Simulation summary

- BaLaSi4 (P2/m): GGA-PBEsol electronic DOS in a window of about ±0.2 eV centered on the Fermi energy 0.494 states/eV per atom
- Ni5PtCoFe (P4/mmm), -1.2% uniaxial deformation along [110]: GGA-PBE electronic DOS in a window of about ±0.2 eV centered on the Fermi energy 1.170 states/eV per atom, spin polarization ratio near the Fermi energy -67.55 %, largest atomic spin magnetic moment 2.874 μB, strain energy Es 1.506 meV/atom, longitudinal stress in uniaxial tension (+) or compression (−) -3.363 GPa
- TiTaAl6 (Cmmm), -3% biaxial strain in the (010) plane: rev-vdW-DF2 electronic DOS in a window of about ±0.2 eV centered on the Fermi energy 0.254 states/eV per atom
- rhombohedral double perovskite TaBiBa2O6: GGA-PBE (remark: doubtful) hole effective mass (harmonic mean over directions) 0.429 m0
- Pb3Si (R3m): LDA Debye characteristic temperature from elastic data 152.9 K
- Mo3TaSe8 (Imm2), (010) plane strained biaxially by +1%, remaining dimensions unchanged: GFN1-xTB (tight binding) electronic DOS in a window of about ±0.4 eV centered on the Fermi energy 0.312 states/eV per atom, strain energy Es 2.036 meV/atom, mean in-plane normal stress in the tension-positive convention 1.599 GPa
- Mg2Sr2Li2O5 (P-3m1): GGA-PBE (remark: without LO-TO splitting) ω_max(Γ) 614 cm-1
- elemental tin (Sn) (Pm-3m): GGA-PBE mean magnitude of the group velocity on the Fermi surface 13.01 10⁵ m/s
- ZrCu2P2 (P-3m1), under biaxial strain of +1.6% in the (0001) plane: LDA electronic DOS in a window of about ±0.2 eV centered on the Fermi energy 0.131 states/eV per atom, strain energy Es 6.486 meV/atom, mean in-plane normal stress in the tension-positive convention 4.312 GPa
- Ta2Al3C4 (P63/mmc): GGA-PBE crystallographic density Dx 8.018 g cm⁻³, average nearest-neighbour interatomic distance 2.060 Å, a 3.294 Å, c-axis length 21.63 Å, average nearest-neighbor distance at the 6-coordinate Ta site 2.332 Å
- alpha-gallium orthophosphate, under biaxial strain of +1.5% in the (0001) plane: GGA-PBE a 5.085 Å, c-axis length 11.17 Å, crystallographic density Dx 3.280 g cm⁻³, average nearest-neighbour interatomic distance 1.596 Å, shortest P–X distance (X in the first shell) 1.547 Å, first-shell P bond distance (max.) 1.548 Å; vs expt.: unstrained GaPO4 (α-quartz homeotype, P3121): density 3.57 g/cm³ (single crystal, 298 K); unstrained GaPO4 (α-quartz structure, P3121): a = 4.874, c = 11.033 Å (173 K, diffraction)
- CuTh2 (I4/mcm): r²SCAN electronic DOS in a window of about ±0.2 eV centered on the Fermi energy 1.059 states/eV per atom
- cubic dimagnesium germanide, lattice parameters set to Mg2Si values: r²SCAN incompressibility 60 GPa; vs expt.: unstrained Mg2Ge (Fm-3m): bulk modulus 54.6 GPa (single crystal, from measured single-crystal elastic constants)
- AlGa3O6 (Cm): r²SCAN calculated Eg^dir 3.127 eV; vs expt.: Al0.5Ga1.5O3 (alloy, monoclinic beta, C2/m): band gap 5.15 eV (film, XPS energy loss onset)
- carbon (C), 2D form, uniaxial strain of +4% in the sheet plane, transverse to the shortest primitive vector, no Poisson relaxation: LCBOP (force field) strain energy Es 39.47 meV/atom, uniaxial membrane stress (negative in compression) 11.56 N/m
- orthorhombic zinc silicon nitride (Pna2_1), -1% uniaxial deformation along [010]: GGA-PBEsol electron band mass 0.33 m0
- Zr3C (P6_322): SevenNet-0 (machine-learned potential) volume 19.2 Å3/atom
- CuCrS2 (R3m), +1% biaxial strain in the (0001) plane: GGA-PBEsol min. optical phonon freq. at Γ (imag. as negative) 85.62 cm-1
- Ag3Li2 (I4/mmm), under biaxial strain of +1.6% in the (001) plane: GGA-PBEsol relative change in the (001) interplanar spacing -1.634 %
- Ba2SrZr3O9 (Cmmm): GGA-PBE min. optical phonon freq. at Γ (imag. as negative) -52.96 cm-1
- SiGe (P63/mmc): GFN1-xTB (tight binding) volume 18.6 Å3/atom
- In2SbAs (F-43m): PBE+D3(BJ) (remark: doubtful: it includes the strain energy of another functional's geometry) ΔE relative to the P-4m2 configuration 3.717 meV/atom
- Mo2Se3Te (P3m1): HSE06@PBE calculated Eg^dir 1.606 eV; vs expt.: Mo2Se3Te (alloy, P63/mmc): optical gap 1.42 eV (1 layer, photoluminescence peak)
- A-type gadolinium(III) oxide, under biaxial strain of -1% in the (0001) plane: WC+U largest atomic spin magnetic moment 6.993 μB
- gallium(II) selenide (GaSe), 2D form: PBE+D3 E_vac − E_VBM 5.42 eV
- NiRuSi2 (P4/mmm), under an applied pressure of 3 GPa: PET-OMat-S (machine-learned potential) (remark: without LO-TO splitting) ω_max(Γ) 444 cm-1
- WSTe, 2D form: HSE (remark: doubtful) electron affinity 2.85 eV
- SnSi13 (R3): PET-OMAD-S (machine-learned potential) Voigt–Reuss–Hill shear modulus 45.61 GPa, E_Hill 115.6 GPa, single-crystal elastic constant C11 150.2 GPa, single-crystal elastic constant C12 52.82 GPa, single-crystal elastic constant C13 45.03 GPa, single-crystal elastic constant C33 158.6 GPa
- HgCu2SiTe4 (C2): PBE0 calculated bandgap energy 1.68 eV
- Pb3Se2Te (Immm): LAK (remark: doubtful: it includes the strain energy of another functional's geometry) ΔHf -0.57 eV per atom
- Sr3SeTe2 (P-6m2): GGA-PBEsol (remark: without LO-TO splitting) ω_max(Γ) 172 cm-1
- HfCo2Si2 (I4/mmm), under biaxial strain of -3% in the (001) plane: GGA-PBE calculated bandgap energy 0.00 eV